Calculated properties

SevenNet-0+D3(BJ) (machine-learned potential) run on Bi2Se3 (C2/m), at 3 GPa finished: cell volume per atom = 25.4 Å3/atom; vs observed: Bi2Se3 (R-3m) at ambient pressure: volume = 28.38 Å³/atom (diffraction)
MACE-MPA-0+D3(BJ) (machine-learned potential) run on PbH3Cl (Cmc21, no. 36), at 1 GPa (remark: doubtful: it relaxed to a cell whose proportions differ from the given one's by over 8%) finished: cell volume per atom = 17.9 Å3/atom
HSE06+D3 run on C4H11NO2S (Pmn21, no. 31) finished: cell volume per atom = 8.5 Å3/atom; vs observed: volume = 8.89 Å³/atom (100 K, diffraction)
DFT-PBEsol run on GdNiIn4Ge2 (R-3m, no. 166) finished: cell volume per atom = 22.0 Å3/atom
DFT (r2SCAN) run on K2TeAt6 (I4/m) finished: cell volume per atom = 46.4 Å3/atom
PET-OMAD-S (machine-learned potential) run on ScTi3Bi2P2 (P-6m2, no. 187), P3m1 order with 28% unlike pairs finished: cell volume per atom = 19.0 Å3/atom
DFT-PBEsol run on Sr2Y2O5 (P4/mmm, no. 123) finished: cell volume per atom = 16.6 Å3/atom
optB88-vdW run on TiIr2 (Cmmm) finished: cell volume per atom = 14.8 Å3/atom
PET-MAD-S 1.6 (machine-learned potential) run on Zn5HgSSe5 (R3, no. 146) finished: cell volume per atom = 23.2 Å3/atom
hybrid DFT (HSE06) run on La4Ga3FeO12 (P-1, no. 2) finished: cell volume per atom = 11.9 Å3/atom
rev-vdW-DF2 run on VSn3Se8 (P-3m1, no. 164) finished: cell volume per atom = 24.5 Å3/atom
DFT-PBEsol run on AlPSSe3 (P1, no. 1) finished: cell volume per atom = 24.6 Å3/atom
SOGGA run on Ti2Ru2CoCuAl2 (P-4m2, no. 115), P-4m2 order with 67% unlike pairs finished: cell volume per atom = 13.1 Å3/atom
DFT (LDA) run on InTe2 (P-3m1, no. 164), -1% biaxial strain in the (10-10) plane finished: cell volume per atom = 28.4 Å3/atom
hybrid DFT (HSE06) run on NaCaLuH6 (P-6, no. 174) finished: cell volume per atom = 10.9 Å3/atom
PET-OMat-S (machine-learned potential) run on CrPt4Ni3 (I4/mmm, no. 139), -2.4% uniaxial strain along [001] finished: cell volume per atom = 13.4 Å3/atom
hybrid DFT (HSE06) run on HfPo (P63/mmc, no. 194) finished: cell volume per atom = 25.5 Å3/atom; vs observed: volume = 23.95 Å³/atom (diffraction)
GFN1-xTB (tight binding) run on TiCo2NiSi5 (P3m1, no. 156), +0.8% uniaxial strain along [11-20] finished: cell volume per atom = 14.1 Å3/atom
PET-MAD-S 1.6 (machine-learned potential) run on ordered Pd4Te0.5Se0.5 (C2, no. 5), -1% biaxial strain in the (001) plane finished: cell volume per atom = 16.0 Å3/atom
PET-OMAD-S (machine-learned potential) run on chalcopyrite ZnSnP2, +2% biaxial strain in the (110) plane finished: cell volume per atom = 22.9 Å3/atom
SevenNet-l3i5 (machine-learned potential) run on MgRuO4 (I41/amd, no. 141) finished: cell volume per atom = 12.7 Å3/atom
PET-MAD-S 1.6+D3(BJ) (machine-learned potential) run on Al2NP (R3m, no. 160), -0.8% biaxial strain in the (10-10) plane finished: cell volume per atom = 14.6 Å3/atom
DFT (r2SCAN) run on CaAuHg3 (I4mm, no. 107) finished: cell volume per atom = 24.8 Å3/atom
r2SCAN-L run on L12 Ni3Fe finished: cell volume per atom = 10.9 Å3/atom; vs observed: volume = 11.14 Å³/atom (diffraction)
SevenNet-l3i5 (machine-learned potential) run on Mn2CoGe (F-43m, no. 216), at 8 GPa finished: cell volume per atom = 11.3 Å3/atom
DFT (r2SCAN) run on Pb4Ge7C5 (Pm, no. 6) finished: cell volume per atom = 19.9 Å3/atom
DFT (LDA) run on 9R Li finished: cell volume per atom = 18.8 Å3/atom; vs observed: volume = 21.06 Å³/atom (20 K, diffraction)
WC run on Cs6OSe2 (P-3m1, no. 164), at 0.5 GPa finished: cell volume per atom = 34.9 Å3/atom
PET-MAD-S 1.6 (machine-learned potential) run on Au3In2 (R-3m) (remark: doubtful: it relaxed to a cell whose proportions differ from the given one's by over 8%) finished: cell volume per atom = 21.9 Å3/atom
rVV10 run on C8H6N2S6 (P21/c, no. 14) finished: cell volume per atom = 13.3 Å3/atom; vs observed: volume = 13.60 Å³/atom (150 K, diffraction)
DFT (r2SCAN) run on NbMoSi3C5 (P3m1, no. 156) finished: cell volume per atom = 11.6 Å3/atom
DFT (r2SCAN) run on MgIrRuFeC (Pmmm) (remark: not the ground state) finished: cell volume per atom = 12.8 Å3/atom